First-principles data

Calculations on ScPd7P2 (space group I4/mmm) with DFT-PBEsol yield a density of states within about 0.4 eV of the Fermi energy of 0.362 states/eV per atom.
With AM05, we obtain for ZnCuAl₄O₈ (space group F4̄3m) a magnetization M of 0.07 μ_B/atom.
With WC, we obtain for neutral antisite Te on the Ti sublattice (7-fold site) in Ti₂Te₃ (space group R3̄) (calculated in a cell of 30 atoms) a density of states within about 0.4 eV of the Fermi energy of 0.825 states/eV per atom.
Calculations on a Sc atom occupying a Ca lattice site (8-fold site) in Ca₄NiO₆ (space group R3̄c) (x_Sc = 12.5%) with WC yield a total magnetic moment per cell of 1 μB and a maximum site-projected spin moment of 0.701 μB.
Calculations on Ta₃Nb₄CN₆ (space group I4mm) with DFT-HSE06 yield a density of states within about 0.4 eV of the Fermi energy of 0.341 states/eV per atom.
With BEEF-vdW, we obtain for Ta10Ge5Si (space group I422) a density of states within about 0.4 eV of the Fermi energy of 0.399 states/eV per atom.
Calculations on the (100) surface of SrNiGe3 (space group I4mm) (4.3 Å film) with DFT-PBEsol yield a density of states within about 0.2 eV of the Fermi energy of 0.683 states/eV per atom.
With MACE-MPA-0 (machine-learned potential), we obtain for a neutral Fe vacancy in Hf2FeIr (space group P4/mmm) (32-atom cell, from the pure elements) an E_f of 1.01 eV.
Calculations on a neutral Nb monovacancy in NbMn₄In (space group F4̄3m) (calculated in a cell of 24 atoms) with DFT-HSE06 yield a density of states within about 0.4 eV of the Fermi energy of 0.282 states/eV per atom, an electron spin polarization in an energy window around EF of -27.78 %, a total magnetic moment per cell of 60.44 μB and a maximum site-projected spin moment of 4.157 μB.
Calculations on a neutral Au monovacancy (14-fold site) in CaAu₆Ge₂ (space group P4/mmm) (36-atom cell, chemical potentials of the pure elements) with DFT (LDA) (remark: doubtful: it includes the strain energy of another functional's geometry) yield an E_f of 1.27 eV.
Calculations on neutral antisite Zr on the Ti sublattice in ZrTiTe₄ (space group P2/m) (24-atom cell, chemical potentials of the pure elements) with HSE06+D3(BJ) (remark: doubtful: it includes the strain energy of another functional's geometry) yield an E_f of -0.90 eV.
With HISS, we obtain for a thin film exposing the (100) face of AgBS₂ (film thickness ~13 Å, plane indexed on the ordered lattice, O replacing the outermost S atoms) a conduction band minimum below the vacuum level of 3.93 eV.
As measured, InNbO4 (P2/c) has a volume of 11.96 Å³/atom (diffraction). Calculations on indium orthoniobate (space group C2/m) with DFT-r2SCAN yield a cell volume per atom of 14.3 Å³/atom.
Experimentally, Co2FeGe (Fm-3m) has a saturation moment per atom of 1.498 μB (polycrystal, saturation magnetization). With DFT-PBEsol, we obtain for Co₂FeGe (space group Pm3̄m) a magnetization M of 1.30 μ_B/atom.
With DFT-r2SCAN, we obtain for a K atom occupying a Sr lattice site (10-fold site) in Sr₃AlO₄F (space group I4/mcm) (site fraction 1/12) an a of 6.829 angstrom, a c of 11.13 angstrom, an avg. dopant–NN distance (10 neighbors) of 2.960 angstrom and a volume change per atom of 1.567 %.
With DFT-r2SCAN, we obtain for a Sc₂RuNi(110) slab (space group P4/mmm) (film thickness 13.5 Å) a specific surface energy of 1.91 J m-2.
Calculations on Mg₆Si₃Ge (space group Amm2) with DFT-r2SCAN yield a cell volume per atom of 19.2 Å³/atom.
Calculations on the (010) surface of Ta3Al (space group Cmcm) (14.2 Å film) with r²SCAN+rVV10+SOC (remark: doubtful: it includes the strain energy of another functional's geometry) yield a specific surface energy of 3.03 J m-2.
With DFT-PBEsol, we obtain for a thin film exposing the (100) face of YNi₂Sb₂ (~9 Å thick, indexed on the ordered crystal's axes) a workfunction of 4.22 eV.
With LAK, we obtain for Li₈Rh₄AlGa₃ (space group P4̄3m) a cell volume per atom of 13.7 Å³/atom.
Calculations on an Au atom occupying a Ni lattice site (3-fold site) in SrNi₁₂B₆ (space group R3̄m) (x_Au = 8.33%) with BEEF-vdW yield a density of states within about 0.4 eV of the Fermi energy of 0.499 states/eV per atom.
With DFT-r2SCAN, we obtain for TiNbV4 (space group F-43m) a density of states within about 0.4 eV of the Fermi energy of 1.660 states/eV per atom.
With DFT-r2SCAN, we obtain for KCdBi (space group P4/nmm) a bulk modulus of 22 GPa.
With DFT-r2SCAN, we obtain for As substituting for Te (next to 2 Cu) in YCuTe2 (space group P2/m) (1 in 16) an a of 6.874 angstrom, a unit cell dimension b of 4.305 angstrom, a c of 7.476 angstrom, an avg. dopant–NN distance (2 neighbors) of 2.365 angstrom and a volume change per atom of -1.398 %.
With vdW-DF3-opt1, we obtain for ScRhGaAl₄ (space group P4/mmm) a density of states within about 0.4 eV of the Fermi energy of 0.293 states/eV per atom.
With rSCAN, we obtain for a sheet of SnS2 a valence band maximum below the vacuum level of 7.18 eV.
With PBEsol+D3(BJ), we obtain for a Cs₃ClBr₂(101̄0) slab (space group P3̄m1) (film thickness 8.7 Å) (remark: doubtful: it includes the strain energy of another functional's geometry) a specific surface energy of 0.37 J m-2.
With DFT-r2SCAN, we obtain for a Pb₂CdSnSe₄(112̄0) slab (space group R3m) (film thickness 6.3 Å) a specific surface energy of 0.41 J m-2.
Calculations on a CaSn₂Bi₂(001) slab (space group Cmcm) (film thickness 4.6 Å) with DFT-PBEsol yield a specific surface energy of 0.47 J m-2.
With r²SCAN+SOC, we obtain for Au5Ga2SnPb (space group Cm) a density of states within about 0.4 eV of the Fermi energy of 0.336 states/eV per atom.
With optB88-vdW, we obtain for PtPdAgGa (space group P4mm) a density of states within about 0.4 eV of the Fermi energy of 0.264 states/eV per atom.
With HSE06+D3(BJ), we obtain for Bi₂Ge₃O₉ (space group P6₃/m) a calculated largest Eg near the Fermi energy of 4.600 eV and a calculated E_LUMO − E_HOMO of 4.600 eV.